{"compound": "InSbO2Se2", "space_group": "Cmmm", "method": "MACE-MPA-0 (machine-learned potential)", "remark": "doubtful: it relaxed to a cell whose proportions differ from the given one's by over 8%; without LO-TO splitting", "top zone-centre optical mode [1/cm]": 631}
{"compound": "C15 YPt2", "method": "DFT-PBE", "Poisson's ratio (Hill)": 0.299, "polycrystalline longitudinal sound velocity [km s⁻¹]": 4.420, "shear sound speed (polycrystalline) [km s⁻¹]": 2.368, "Debye temperature from elastic constants [K]": 295.6}
{"compound": "AlGa3Sb4", "space_group": "P3m1", "method": "MACE-MPA-0 (machine-learned potential)", "mean atomic volume [A^3/atom]": 29.8}
{"compound": "L12 Cu3Au", "system": "+3% strain applied along the [001] axis", "method": "EAM (force field)", "remark": "without LO-TO splitting", "top zone-centre optical mode [1/cm]": 229}
{"compound": "In2AlN3", "space_group": "Cmc21", "system": "-0.8% biaxial strain in the (100) plane", "method": "PET-OMat-S (machine-learned potential)", "strain energy per atom [meV/atom]": 1.452, "mean in-plane stress σ∥ (positive = tensile) [GPa]": -2.106}
{"compound": "TlAgSe2", "space_group": "I41/amd", "method": "PET-OMat-S (machine-learned potential)", "Debye temperature from elastic constants [K]": 176.9}
{"compound": "Sc2BN3", "space_group": "P4/mmm", "method": "AM05", "near-Fermi-level density of states (DOS, window half-width ≈ 0.4 eV) [states/eV per atom]": 0.185}
{"compound": "PdPb2", "space_group": "I4/mcm", "system": "at 1 GPa", "method": "MACE-MPA-0 (machine-learned potential)", "mean atomic volume [A^3/atom]": 23.9, "experiment": "PdPb2 (I4/mcm) at ambient pressure: volume 22.95 Å³/atom (diffraction)"}
{"compound": "MnB2", "space_group": "P6/mmm", "system": "(11-20)-plane biaxial strain: -3.6%", "method": "MACE-MPA-0 (machine-learned potential)", "remark": "not the ground state; without LO-TO splitting", "top zone-centre optical mode [1/cm]": 964}
{"compound": "Ga2InScO6", "space_group": "P-3m1", "system": "(10-10)-plane biaxial strain: -2%", "method": "DFT-PBE", "strain energy per atom [meV/atom]": 7.720, "mean in-plane stress σ∥ (positive = tensile) [GPa]": -5.369}
{"compound": "hexagonal Ge2Sb2Te5", "method": "LDA (VWN)", "computed smallest direct gap [eV]": 0.320, "experiment": "optical gap 0.5 eV (hexagonal)"}
{"compound": "MnCdSSe", "space_group": "R3m", "system": "(0001)-plane biaxial strain: +2%", "method": "DFT-r2SCAN", "net spin moment [μ_B/atom]": 0.00}
{"compound": "beta-GaS", "method": "PBE+D3(BJ)", "computed smallest direct gap [eV]": 1.591, "experiment": "smallest direct gap 3.05 eV"}
{"compound": "Ca3AsSb", "space_group": "Pmm2", "system": "(001)-plane biaxial strain: +2%, cell clamped out of plane", "method": "vdW-DF-cx", "remark": "doubtful", "hole effective mass (harmonic mean over directions) [m0]": 0.705}
{"compound": "NaLiV2Se4", "space_group": "P2/m", "system": "+1.5% uniaxial strain along [001], other dimensions held", "method": "DFT-PBEsol", "near-Fermi-level density of states (DOS, window half-width ≈ 0.2 eV) [states/eV per atom]": 1.004, "near-EF spin polarization [%]": 99.57, "largest atomic spin magnetic moment [Bohr magnetons]": 1.856, "strain energy per atom [meV/atom]": 0.992, "σ (uniaxial, tension positive) [GPa]": 1.206}
{"compound": "BiSnCuAu", "space_group": "P3m1", "system": "(11-20)-plane biaxial strain: -1%", "method": "DFT-PBE", "mean atomic volume [A^3/atom]": 22.8}
{"compound": "Au2Cs2Br5Cl", "space_group": "Fmm2", "system": "(001)-plane biaxial strain: -1.5%", "method": "PET-OMat-S (machine-learned potential)", "strain energy per atom [meV/atom]": 1.222, "mean in-plane stress σ∥ (positive = tensile) [GPa]": -0.378}
{"compound": "SnSSe", "space_group": "C2", "system": "C2-ordered", "method": "DFT (LDA)", "remark": "doubtful: it includes the strain energy of another functional's geometry", "E − E(I212121 ordering) [meV/atom]": 0.775}
{"compound": "Ga4TeSe3", "space_group": "P2/m", "system": "(001)-plane biaxial strain: +4.5%", "method": "PET-MAD-S 1.6+D3(BJ) (machine-learned potential)", "mean atomic volume [A^3/atom]": 27.6}
{"compound": "TaScO4", "space_group": "P-1", "method": "SevenNet-l3i5 (machine-learned potential)", "lowest zone-center optical phonon frequency (negative if imaginary) [1/cm]": 104.8}
{"compound": "CdHf2", "space_group": "I4/mmm", "method": "DFT-PBEsol", "near-Fermi-level density of states (DOS, window half-width ≈ 0.2 eV) [states/eV per atom]": 0.695, "average Fermi velocity [10⁵ m/s]": 3.411}
{"compound": "rutile MgF2", "system": "input structure in space group 58, Pnnm", "method": "HSE06@PBE", "computed bandgap energy [eV]": 9.68, "experiment": "band gap 12.2 eV"}
{"compound": "PdTaNbSe6", "space_group": "Cm", "system": "-0.75% biaxial strain in the (001) plane", "method": "r2SCAN+rVV10", "mean atomic volume [A^3/atom]": 22.0}
{"compound": "GaFe2O4", "space_group": "Imma", "method": "PBE+U", "ΔHf [eV atom⁻¹]": -1.84}
{"compound": "CuAu-ordered AlGaN2", "space_group": "P-4m2", "system": "(001)-plane biaxial strain: +1%", "method": "DFT-PBE", "strain energy per atom [meV/atom]": 1.724, "mean in-plane stress σ∥ (positive = tensile) [GPa]": 2.520}
{"compound": "Ti2YLaO6", "space_group": "P4/mmm", "method": "DFT-PBEsol", "near-Fermi-level density of states (DOS, window half-width ≈ 0.2 eV) [states/eV per atom]": 0.411}
{"compound": "CaH4ZnO4", "system": "sheet, -1% in-plane biaxial strain", "method": "DFT-PBE", "CBM effective mass [m0]": 0.62}
{"compound": "ScIn3O6", "space_group": "R3", "method": "DFT-PBEsol", "remark": "doubtful: it includes the strain energy of another functional's geometry", "ΔHf [eV atom⁻¹]": -2.10}
{"compound": "TiSnBa2O6", "space_group": "P4/mmm", "system": "+1% strain applied along the [100] axis", "method": "rigid-ion Morse (force field)", "strain energy per atom [meV/atom]": 0.719, "σ (uniaxial, tension positive) [GPa]": 1.700}
{"compound": "HfS2", "system": "sheet", "method": "DFT-HSE06", "computed smallest direct gap [eV]": 2.967}
{"compound": "rock-salt HfC", "method": "DFT-r2SCAN", "mean atomic volume [A^3/atom]": 12.4}
{"compound": "Ga3N2As", "space_group": "Imm2", "method": "PET-MAD-S 1.6 (machine-learned potential)", "bulk modulus [GPa]": 128}